crystal; symmetry; system; functional; V/N [Å3/atom]; lab value
SrF2; Pnnm; -; PET-OMat-S (machine-learned potential); 20.1; SrF2 (Fm-3m): volume 15.54 Å³/atom (diffraction)
Bi2O2S; Pnnm; at 12 GPa; PET-OMAD-S+D3(BJ) (machine-learned potential); 15.3; -